Computed values

According to HSE06, ScCl$_3$ (scandium chloride) in C2/m, no. 12 has a calculated lowest direct bandgap of 5.07 eV.
According to r²SCAN, GaSiO3 in C2/c (no spin) has an enthalpy of formation of -2.32 eV/atom.
At the HSE06 level, Ca3Al3N5 in P-1 shows a calculated lowest direct bandgap of 3.96 eV.
At the r²SCAN level, YFe$_8$In$_4$ in I4/mmm, no. 139 shows a volumetric mass density of 7.84 g/cm3, a decomposition energy (negative if stable) of 187 meV atom⁻¹, a cohesion energy of 3.90 eV/atom and a total density of states (TDOS) at E$_F$ of 0.49 per eV per atom.
At the r²SCAN level, Ti$_2$Mn$_4$Al$_3$ in P$\bar{3}$m1, no. 164 (without spin polarization) shows an enthalpy of formation of -0.11 eV/atom.
At the diffusion Monte Carlo on cohesion (with LDA's fixed nodes) level, Sr$_2$MgTeO$_6$ in C2/m, no. 12 shows a cohesive energy E$_{coh}$ from diffusion quantum Monte Carlo of 4.798 eV/atom.
At the r²SCAN level, Co$_2$Al$_3$ in I4/mmm, no. 139 (remark: the magnetic order is undecided) shows a largest local moment of 0.85 μB, a saturation magnetic polarisation J$_s$ of 0.00 T, an absolute value of the spin polarization at E$_F$ of 0.00 % and a magnetic energy difference ΔE = E$_{other}$ − E$_{FM}$ (lowest-energy other order) of 0.0 meV per magnetic atom.
According to r2SCAN+DMFT at 600 K with a fixed double counting, paramagnetic, Co$_2$MnGe in Pmn2$_1$, no. 31 (double counting: fixed, bands: r2scan, kelvin: 600) has a band gap of the paramagnetic state from DMFT of 0.0 eV, a max. long-lived local moment m$_z$ (DMFT, PM phase) of 2.86 μB and a maximum DMFT instantaneous local moment √⟨m_z²⟩ of 3.21 μB. In experiments on Co2MnGe (L21 Heusler, Fm-3m), the band gap is 0 eV (metallic, no gap).